Within rSCAN, a (001)-oriented beta-TaNO surface (P2_1/c, #14) (10.2 Å thin film) is found to have an E_vac − E_CBM of 5.12 eV.
Within r²SCAN, a (100)-oriented Si2CN4 surface (Aea2, #41) (13.8 Å thin film) is found to have an E_vac − E_CBM of 2.61 eV.
Within GGA-PBE, a two-dimensional crystal of CdI2-type HfS2 (1 monolayer) is found to have an E_vac − E_CBM of 5.08 eV.
A sheet of InGaSeTe (R3m) (2 layers) was studied in PBE+D3(BJ) (remark: doubtful), where its E_vac − E_CBM equals 4.53 eV.
Within AM05, a (110)-oriented anatase HfO2 surface (4.2 Å thin film) is found to have an E_vac − E_CBM of 2.10 eV. In experiments on HfO2 (phase not stated), the electron affinity is 2.7 eV.
Within rev-vdW-DF2, a (11-20)-oriented AlVC2 surface (P3m1, #156) (6.8 Å thin film) is found to have an E_vac − E_CBM of 4.20 eV.
Within r²SCAN, a (001)-oriented Cd2P3I surface (C2/c, #15) (3.7 Å thin film) is found to have an E_vac − E_CBM of 3.47 eV.
Within GGA-PBE, a (010)-oriented Mg2CdO3 surface (Immm, #71) (6.7 Å thin film) is found to have an E_vac − E_CBM of 3.07 eV.
Within LDA, a (11-20)-oriented ordered Cd0.5Mg0.5Te surface (P3m1, #156) (6.9 Å thin film) is found to have an E_vac − E_CBM of 3.47 eV.
Within PBE0@PBE, a sheet of orthorhombic GeS (Pnma) (3 layers) is found to have an E_vac − E_CBM of 2.98 eV. Measurements on GeS (Pnma) find an electron affinity of 4.11 eV (photoemission ionisation energy minus band gap).
Within GGA-PBEsol, the (001) surface of Y2O3 (P-421c) (5.9 Å film) is found to have an E_vac − E_CBM of 1.63 eV. Experimentally, Y2O3 (Ia-3) has an electron affinity of 1.84 eV.
Within PBE+D3(BJ), a (110)-oriented thortveitite-type Mg2As2O7 surface (15.5 Å thin film) (remark: doubtful: the cells may differ in a second way, such as a distortion that only some of them made, so their differences needn't come from the stated change) is found to have an E_vac − E_CBM of 4.67 eV.
A two-dimensional crystal of SnO (Pmn2_1, #31) (2-layer slab) was studied in LDA, where its E_vac − E_CBM equals 3.38 eV. In the lab, SnO (P4/nmm) shows an electron affinity of 3.8 eV (printed film about 4 nm thick, UPS).
Within HSE06@PBE, a (110)-oriented SnSe2 surface (I-42d, #122) (17.8 Å thin film) is found to have an E_vac − E_CBM of 4.79 eV. In the lab, SnSe2 (P-3m1) shows an electron affinity of 5.18 eV (n-type).
A two-dimensional crystal of BiSbTe3 (P2_1/m, #11) (2-layer slab) was studied in r2SCAN+D3(BJ), where its E_vac − E_CBM equals 4.26 eV.
A two-dimensional crystal of PtS2 (P-3m1, #164) (1 monolayer) was studied in PBE+D3(BJ), where its E_vac − E_CBM equals 4.52 eV.
a (11-20)-oriented HgZnSSe surface (P3m1, #156) (4.0 Å thin film) was studied in GGA-PBEsol, where its E_vac − E_CBM equals 3.85 eV.
A two-dimensional crystal of rhombohedral MoS2 (2-layer slab) was studied in r2SCAN+rVV10 (remark: doubtful), where its E_vac − E_CBM equals 4.24 eV. Experimentally, MoS2 (P63/mmc) has an electron affinity of 4 eV.
A two-dimensional crystal of Sb2S3 (R-3m, #166) (1 monolayer) was studied in HSEsol, where its E_vac − E_CBM equals 5.06 eV.
a (110)-oriented zinc-blende SiC surface (film thickness: 6.2 Å, termination: H) was studied in GGA-PBEsol, where its E_vac − E_CBM equals 2.82 eV.
A sheet of Hf2SSe2Te was studied in r²SCAN, where its E_vac − E_CBM equals 4.81 eV.
Within HSE, a two-dimensional crystal of GeSb2Te4 (R3m, #160) (1 monolayer) (remark: doubtful) is found to have an E_vac − E_CBM of 4.81 eV.
Within HSE, a sheet of CuI (P3m1) (1 layer) is found to have an E_vac − E_CBM of 2.20 eV. Experimentally, CuI (F-43m) has an electron affinity of 2.1 eV.
a (010)-oriented α-PbO2-type TiO2 surface (5.5 Å thin film) was studied in GGA-PBE, where its E_vac − E_CBM equals 4.62 eV. Measurements on TiO2 (phase not stated) find an electron affinity of 4.1 eV.